DFT results

| Formula | Space group | System | measured | Theory | Remark | Result |
|---|---|---|---|---|---|---|
| Co | #225 | - | Young's modulus 199.7 GPa (β (fcc), 298 K), C11 225 GPa (298 K), C12 160 GPa (298 K); Co (P63/mmc): shear modulus 77.47 GPa (polycrystal, averaged literature data, extrapolated to 0 K with empirical linear temperature law) | optB88-vdW | - | D(E) averaged from about 0.4 eV below to about 0.4 eV above EF 1.187 states/eV per atom; spin polarisation of the electronic states near the Fermi level -62.50 %; Hill shear modulus 96.14 GPa; aggregate Young's modulus Y (VRH) 251.1 GPa; elastic stiffness c11 288.9 GPa; elastic stiffness c12 179.3 GPa |
| B20 MnSi(001) surface | - | film thickness 9.0 Å | - | PBE | doubtful: it includes the strain energy of another functional's geometry | surface energy 2.06 J m⁻² |
| GeIn2O7Si | #8 | - | - | SevenNet-l3i5+D3(BJ) (machine-learned potential) | - | isotropic aggregate VS 3.094 km/s; Debye characteristic temperature from elastic data 442.9 K |
| Al2CoNi | #51 | - | - | BLYP | - | D(E) averaged from about 0.2 eV below to about 0.2 eV above EF 0.543 states/eV per atom |
| GaAlAs2 | P3m1 | (11-20) surface, 8.0 Å film | - | HSE06 | - | calculated direct band gap 2.346 eV |
| AgCuS(100) surface | #63 | film thickness 3.9 Å | bulk AgCuS (room-temperature orthorhombic (beta), Cmc21): band gap 0.9 eV (optical diffuse reflectance) | GLLB-SC | - | calculated VBM–CBM gap 4.44 eV |
| PdSe | #194 | - | - | PBEsol | - | D(E) averaged from about 0.2 eV below to about 0.2 eV above EF 0.459 states/eV per atom; mean Fermi speed 4.867 10⁵ m/s |
| Sn3S4Se2 | P-3m1 | - | - | MACE-MPA-0+D3(BJ) (machine-learned potential) | - | incompressibility 36 GPa |